{"compound": "PtV2S2Se4", "space_group": "C2/m", "method": "rVV10", "density of states within about 0.2 eV of the Fermi level [states/eV per atom]": 0.263}
{"compound": "Al₄GeSb₂Se", "space_group": "I4̄2m, No. 121", "method": "LDA", "volume [Å³ per atom]": 25.7}
{"compound": "Ag₂CoSnS₄", "space_group": "I4̄, No. 82", "method": "r2SCANh", "largest spin moment on one atom [μB]": 2.379}
{"compound": "TiSnPtTe₆", "space_group": "Cm, No. 8", "system": "under biaxial strain of -2.4% in the (010) plane", "method": "rev-vdW-DF2", "volume [Å³ per atom]": 27.5}
{"compound": "Na₂InBiI₆", "space_group": "R3, No. 146", "method": "HSE06", "calculated band gap [eV]": 2.26}
{"compound": "SrNiSn₃", "space_group": "I4mm, No. 107", "method": "SCAN", "remark": "doubtful: it includes the strain energy of another functional's geometry", "formation energy [eV per atom]": -0.49}
{"compound": "MgCd3Zn2Se6", "space_group": "P3m1", "method": "PBEsol", "remark": "doubtful", "mean electronic relative permittivity": 7.210, "long-wavelength refractive index (mean over directions)": 2.685}
{"compound": "Ca₂NiN₂", "space_group": "I4/mmm, No. 139", "system": "+2.4% shear deformation between [001] and [110]", "method": "HSE06", "largest spin moment on one atom [μB]": 1.248, "energy relative to the unstrained cell [meV/atom]": 1.003, "shear stress [GPa]": 0.868}
{"compound": "ordered In₀.₅Al₀.₅P₀.₅As₀.₅", "space_group": "P3m1, No. 156", "system": "lattice fixed to that of InAlPSb", "method": "HSE06", "calculated band gap [eV]": 0.83}
{"compound": "Ta₂Ir₅Rh", "space_group": "Amm2, No. 38", "method": "PBEsol", "formation energy [eV per atom]": -0.67}
{"compound": "Mg₃NiAu₂", "space_group": "P4/mmm, No. 123", "method": "r²SCAN", "bulk modulus [GPa]": 95}
{"compound": "UPd₄Al", "space_group": "F4̄3m, No. 216", "method": "rMS-RPBEl", "remark": "doubtful: a missing or small moment may come from starting with too little spin, or none", "density of states within about 0.2 eV of the Fermi level [states/eV per atom]": 2.695}
{"compound": "Al₂Bi₂Se₅", "space_group": "P3̄m1, No. 164", "method": "LDA", "remark": "doubtful: it includes the strain energy of another functional's geometry", "formation energy [eV per atom]": -0.45}
{"compound": "monoclinic AgSbS₂", "space_group": "C2/c, No. 15", "system": "relaxed from C2", "method": "r²SCAN", "energy relative to the C2/c structure [meV/atom]": 0.000}
{"compound": "CrIr₂Sn", "space_group": "Fm3̄m, No. 225", "method": "PBEsol", "lowest optical phonon at the zone centre (negative if imaginary) [cm⁻¹]": 106.5}
{"compound": "WAu₄", "space_group": "I4/mmm, No. 139", "method": "PBEsol", "volume [Å³ per atom]": 16.6}
{"compound": "scheelite ScVO₄", "system": "-1.6% axial strain in the [110] direction", "lab value": "unstrained ScVO4 (I41/amd): volume 11.79 Å³/atom (296 K, diffraction)", "method": "HSE06", "volume [Å³ per atom]": 10.4}
{"compound": "CrCo₈", "space_group": "I4/mmm, No. 139", "system": "+2.4% axial strain in the [100] direction", "method": "PBEsol", "remark": "doubtful", "volume [Å³ per atom]": 10.6}
{"compound": "ordered Ni₅Al₀.₅Ga₀.₅As", "space_group": "I4/mmm, No. 139", "method": "optB86b-vdW", "remark": "doubtful: it includes the strain energy of another functional's geometry", "formation energy [eV per atom]": -0.33}
{"compound": "Cd3SeTe2", "space_group": "C2/c", "method": "vdW-DF2", "density of states within about 0.4 eV of the Fermi level [states/eV per atom]": 0.342}
{"compound": "PdPtCu₂O₄", "space_group": "P2/m, No. 10", "system": "-3% axial strain in the [001] direction", "method": "PBEsol", "density of states within about 0.2 eV of the Fermi level [states/eV per atom]": 0.710, "uniaxial stress, positive in tension [GPa]": -8.713}
{"compound": "Cd7Se3Te4", "space_group": "R3m", "system": "+1.2% shear strain between [1-100] and [0001]", "method": "HSE06", "calculated band gap [eV]": 1.03}
{"compound": "Rb₄RuO₄", "space_group": "C2/m, No. 12", "method": "HSE06", "volume [Å³ per atom]": 21.7}
{"compound": "MnCuZn₆", "space_group": "P4/mmm, No. 123", "system": "under biaxial strain of +3% in the (001) plane", "method": "PET-OMat-S (machine-learned potential)", "energy relative to the unstrained cell [meV/atom]": 5.667, "mean in-plane stress, positive in tension [GPa]": 1.726}